Crystal & Symmetry & System & Functional & Remark & Result & measured \\
\hline
BaSnHf2O6 & Fm-3m, #225 & - & r2SCAN & - & hole mass (harmonic mean over directions) 0.905 m_e & - \\
Sn4TeS7 & P3m1 & +3% biaxial strain in the (0001) plane & HISS & - & theoretical smallest direct gap 1.920 eV & - \\
HfFeRhAl & F-43m & - & PBEsol & - & bulk modulus 203 GPa & - \\
PtNiGeSi & P4mm & - & PET-OMat-S (machine-learned potential) & - & bulk modulus 149 GPa & - \\
RuCoNi2Al6 & P3m1, #156 & - & SevenNet-0 (machine-learned potential) & - & volume 14.2 Å³/atom & - \\
C10Br22 & P-1, #2 & -0.8% equibiaxial strain in (100) & r²SCAN+D3(BJ) & - & longest distance from C to its first shell of neighbours 1.597 Å; strain normal to the (100) plane 0.714 % & - \\
NbMn8Fe3 & P3m1, #156 & - & PBEsol & doubtful & net magnetic moment 0.24 μB/atom & - \\
Mg3P2 & C2/m, #12 & -0.8% equibiaxial strain in (001) & DD-PBE0 & - & theoretical smallest direct gap 2.419 eV & unstrained Mg3P2 (Ia-3): band gap = 1.6 eV (approximate value) \\
HfTiSn4Al6 & I-42m & - & r²SCAN+D3(BJ)-ATM & - & formation energy -0.14 eV/atom & - \\
USb2 & P4/nmm, #129 & - & vdW-DF-cx+SOC & - & theoretical band gap 0.00 eV & band gap = 0 eV (a metal, no gap) \\
SnO & Pca21 & +1.5% uniaxial strain along [100] & r²SCAN+rVV10 & - & mean electron effective mass 0.50 m_e & - \\
Fe4Ir2GaSn & P-4m2, #115 & - & MVS & - & theoretical band gap 0.00 eV & - \\
ZrTiVN3 & P3m1, #156 & - & PBEsol & - & formation energy -1.65 eV/atom & - \\
ZnBi2 & P-3m1, #164 & +3.6% shear deformation between [1-100] and [0001] & OFR2 & doubtful: the cells may differ in a second way, such as a distortion that only some of them made, so their differences needn't come from the stated change & density of states within about 0.2 eV of the Fermi level 0.397 states/eV per atom & - \\
Sc2InS & R-3m, #166 & uniaxial strain ∥ [1-100]: +1.5% & r2SCAN & - & theoretical band gap 0.00 eV & - \\
ordered In0.875Al0.125N & Amm2, #38 & - & PBEsol & - & lowest optical phonon at the zone centre (negative if imaginary) 79.29 cm⁻¹ & - \\